Calculated properties

SevenNet-l3i5 (machine-learned potential) predicts that Ca2SnTeO6 [C2/m] (remark: without LO-TO splitting) has a top zone-centre optical mode of 620 cm-1.

PBE+D3(BJ) gives AlB3N4 [P-6m2] (at 0.5 gigapascals) a volume of 10.5 Å3/atom.

PBE gives Cu3MnNi4 [I4/mmm] ((001) in-plane biaxial strain of +0.5%) a strain component in the direction normal to (001) of -0.717 %.

SevenNet-0 (machine-learned potential) gives hafnium(IV) oxide [Pca2_1] a formation enthalpy of -3.57 eV/atom. Measurements on HfO2 (monoclinic, P21/c) find a formation enthalpy of -1145 kJ/mol, or -3.956 eV/atom.

MACE-MPA-0 (machine-learned potential) gives lanthanum lutetium oxide [P3m1] a volume of 14.7 Å3/atom.

PBE gives HfTiSi4 [F222] a volume of 15.3 Å3/atom.

WC predicts that ScInO3 [P3m1] has a calculated band gap Eg of 2.20 eV.

PBE+D4 gives calcium difluoride [P4_2/mnm] a calculated minimum direct band gap of 6.691 eV. Experiment gives CaF2 (Fm-3m) a smallest direct gap of 12.1 eV (far-UV reflectance).

PBE gives MoTiGeSi3 [C2] ((001) in-plane biaxial strain of -2.25%) a calculated band gap Eg of 0.00 eV.

SevenNet-l3i5 (machine-learned potential) predicts that a sheet of FeCuCl4 (-0.5% in-plane biaxial strain) has a strain energy per atom of 0.228 meV per atom and a mean in-plane 2D stress (positive = tensile) of -0.197 N/m.

r²SCAN+D3(BJ) predicts that Mo3TaS5Se3 [P3m1] ((0001) in-plane biaxial strain of +2%) has a strain component in the direction normal to (0001) of -0.738 %.

SevenNet-0 (machine-learned potential) gives Ga3InP2Sb2 [R3m] a modulus of rigidity (Hill average) of 18.97 GPa, a Young's modulus (Voigt–Reuss–Hill average) of 50.12 GPa, a single-crystal elastic constant C11 of 75.57 GPa, a single-crystal elastic constant C12 of 35.40 GPa, a single-crystal elastic constant C13 of 30.45 GPa and a single-crystal elastic constant C33 of 77.30 GPa.

PBEsol predicts that BaPbHf2O6 [Pmm2] (+0.8% uniaxial strain along [001]) has a maximum first-shell Ba–neighbour separation r_max of 3.067 Å and a strain averaged over the two transverse directions of -0.187 %.

PET-OMat-S (machine-learned potential) gives Cu2Pt2Co3 [I4/mmm] a modulus of rigidity (Hill average) of 81.26 GPa, a Young's modulus (Voigt–Reuss–Hill average) of 212.9 GPa, a single-crystal elastic constant C11 of 323.5 GPa, a single-crystal elastic constant C12 of 96.71 GPa, a single-crystal elastic constant C13 of 156.0 GPa and a single-crystal elastic constant C33 of 224.0 GPa.

PET-MAD-S 1.6 (machine-learned potential) gives WZrCu2O6 [R-3] a modulus of rigidity (Hill average) of 67.30 GPa, a Young's modulus (Voigt–Reuss–Hill average) of 182.4 GPa, a νH of 0.355, a polycrystalline longitudinal sound velocity of 6.372 km s⁻¹, a transverse acoustic velocity vT in polycrystalline form of 3.019 km s⁻¹ and a θD^el of 452.0 K.

vdW-DF-C09 gives AgCoMn2Sb2 [R3m] (-3% strain along [11-20], no Poisson relaxation) a near-Fermi-level density of states (DOS, window half-width ≈ 0.2 eV) of 0.318 states/eV per atom, a spin polarization near EF of 81.41 % and a largest on-site spin moment of 4.014 μB.

r2SCAN gives K5NI2 [P4/mmm] (remark: doubtful: it includes the strain energy of another functional's geometry) a formation enthalpy of -0.65 eV/atom.

r2SCAN gives TaTiWMo [Pmmn] (+1.5% uniaxial strain along [100]) a volume of 16.5 Å3/atom.

LDA predicts that MgAg [R-3m] (-4.5% biaxial strain in the (0001) plane, other dimensions held) (remark: without LO-TO splitting) has a top zone-centre optical mode of 278 cm-1.

LDA predicts that ReNb3S8 [R3m] has a min. optical phonon freq. at Γ (imag. as negative) of 132.7 cm-1.

PET-OMat-S (machine-learned potential) predicts that TaTiBa2O6 [P4/mmm] (uniaxial strain ∥ [001]: +1.6%) has a strain energy per atom of 2.143 meV per atom and a uniaxial tensile stress (negative in compression) of 3.086 GPa.

PBE+D3(BJ) gives Hf2SSe3 [P-3m1] a cell length a of 3.686 Å, a c-axis length of 24.01 Å, a crystal density of 7.356 g/cm3 and a mean nearest-neighbour distance of 2.623 Å.

PET-OMAD-S (machine-learned potential) predicts that calcium magnesium silicide [P4/nmm] (at the lattice parameters of BaMgSi) has a single-crystal elastic constant C44 of 23.53 GPa, a νH of 0.105, a polycrystalline longitudinal sound velocity of 4.999 km s⁻¹, a transverse acoustic velocity vT in polycrystalline form of 3.321 km s⁻¹ and a θD^el of 359.0 K.

PBE+U gives Ni2Na4Rb2O5 [P4_2/mnm] a volume of 16.7 Å3/atom.